Simulation summary

Crystal; Space group; System; Functional; Remark; Maximum zone-center phonon frequency (no LO-TO splitting) [cm⁻¹]; experiment
Bi2Te3; R-3m; +2.4% biaxial strain in the (0001) plane; PBE+D3(BJ); without LO-TO splitting; 134; unstrained Bi2Te3 (R-3m): highest zone-centre phonon 132.1 cm⁻¹ (Raman)
FePtNi2; F-43m; -; MACE-MPA-0 (machine-learned potential); without LO-TO splitting; 205; -